First-principles data

wolframite-type manganese(II) molybdate, (010) surface
functional: the study of adsorption in HSE06+D4 (starting from r2SCAN's structures)
HSE06+D4 adsorption energy of hydrogen: -0.26 eV

tetragonal Fe2Pt3Al (P4/mmm, #123)
functional: DFT (r2SCAN)
remark: the magnetic order is undecided
net magnetization: 0.0 Bohr magnetons per atom

triclinic dipotassium dimolybdate (K2Mo2O7) (P-1, #2)
functional: hybrid DFT (HSE06)
theoretical band gap: 5.1 eV

Sc2Zr5O13 (R3)
functional: DFT (r2SCAN)
average volume per atom: 11 Å3/atom

tetragonal NdPdGa3 (I-4m2, #119)
functional: DFT (r2SCAN)
calculated density: 8.05 g/cm³
ΔE vs. competing phases: 34 meV per atom
DOS at EF: 0.35 per eV per atom

tetragonal ZrTaC2 (I4_1/amd, #141)
functional: r2SCAN+rVV10
net magnetization: 0.0 Bohr magnetons per atom

ThSc2 (R-3m)
functional: DFT (r2SCAN)
net magnetization: 0.0 Bohr magnetons per atom

hexagonal Sc10Sb3Te3 (P-62m, #189)
functional: r2SCAN+rVV10
calculated density: 5.50 g/cm³
ΔE vs. competing phases: 57 meV per atom
cohesive energy: 4.58 eV per atom
DOS at EF: 0.50 per eV per atom

hexagonal Dy2InSe (P6_3/mmc, #194)
functional: DFT (r2SCAN)
average volume per atom: 27 Å3/atom

spinel zinc indate (Fd-3m, #227), (100) surface
functional: DFT (r2SCAN)
remark: may be polar
surface energy γ: 1.5 J/m2

tetragonal Hf2TiN3 (I4/mmm, #139), (001) surface
functional: the study of adsorption in HSE06+D4 (starting from r2SCAN's structures)
HSE06+D4 adsorption energy of hydrogen: -0.29 eV

monoclinic Y4BBr5 (C2/m, #12)
functional: r2SCAN, with faces that a learned potential relaxed and DFT didn't
E_form of a 5 nm particle from MLFF-relaxed slabs not re-relaxed in DFT: -1.551 eV per atom

L12 TiAl3 (Pm-3m)
functional: DFT (r2SCAN)
formation enthalpy: -0.4 eV per atom
measured: TiAl3 (I4/mmm): formation enthalpy = -148 kJ/mol (at 298 K, by direct reaction calorimetry)

orthorhombic calcium metagermanate (CaGeO3) (Cmcm, #63), (130) surface
functional: band alignment in G0W0 (on r2SCAN's bands)
IP (G0W0): 6.51 eV
EA (G0W0, most stable surface): 1.18 eV

zircon-type scandium orthovanadate
functional: derived from a search for surface states (r2SCAN)
bulk bandgap retention at the surface with a semilocal functional: 87 %

orthorhombic W2Mo3Si3 (Ibam, #72), (121) surface
functional: DFT (r2SCAN)
vacuum work function: 4.5 eV

Tl2HgSnTe4 (I-42m), neutral Sn vacancy
functional: r2SCANh
change in net magnetic moment per vacancy: 0.00 Bohr magnetons

hexagonal Zr2Mo3Co (P6_3/mmc, #194)
functional: DFT (r2SCAN)
average volume per atom: 17 Å3/atom

trigonal Ag2InGaO4 (P-3m1, #164)
functional: DFT (r2SCAN)
bulk modulus: 139 GPa

orthorhombic Mg2SnGeN4 (Pmn2_1, #31), interstitial Cl
functional: r2SCAN, against HSE06's band edges
donor ionization energy: 0.32 eV
depth ΔE of the deepest defect level from the closer of Ec and Ev: 0.32 eV

Mg2BN2Br (C2/c)
functional: r2SCAN+rVV10
average volume per atom: 15 Å3/atom

rhombohedral MgNi6Si4 (R-3m, #166)
functional: DFT (r2SCAN)
modulus of rigidity: 50 GPa
E: 138 GPa

orthorhombic Ca3Se2S (Immm, #71)
functional: DFT (r2SCAN)
calculated density: 3.42 g/cm³
ΔE vs. competing phases: 8 meV per atom
cohesive energy: 4.74 eV per atom

monoclinic YCuTe2 (P2/m, #10)
functional: derived from HSE06, and from the study of doping limits (r2SCAN+rVV10, against HSE06's band edges)
width of the Fermi-level window between the doping limits: 0.59 eV

orthorhombic CaPdCd2 (Pnma, #62), neutral Ca-site vacancy, Ca-rich conditions
functional: DFT (r2SCAN)
formation energy: 2.3 eV

orthorhombic BiTa3O9 (Pnma, #62)
functional: hybrid DFT (HSE06)
theoretical direct band gap: 4.14 eV

monoclinic AgAlP2Se6 (C2, #5)
functional: an optimally tuned hybrid (PBE-based)
tuned percentage of short-range HF exchange: 29.8 %
⟨r²⟩ − ⟨r⟩² of the Wannier function used for tuning: 3.07 Å²

Cd2Ta2O7 (C2/m)
functional: hybrid DFT (HSE06)
theoretical direct band gap: 5.08 eV
theoretical electronic band gap Eg with SOC included: 4.83 eV
measured: Cd2Ta2O7 (Fd-3m): band gap = 3.35 eV

triclinic Ba5CaIr4O18 (P1, #1)
functional: DFT (r2SCAN)
bulk modulus: 56 GPa

hexagonal V4AlGeC2 (P-6m2, #187)
functional: DFT (r2SCAN)
formation enthalpy: -0.6 eV per atom

Ca2MoO5 (C2)
functional: the study of doping limits (r2SCAN, against HSE06's band edges)
Fermi-level limit for hole doping, measured upward from the top of the valence band: 1.63 eV

tetragonal CaScBi (I4/mmm, #139), (001) surface
functional: DFT (PBEsol)
surface energy γ: 0.4 J/m2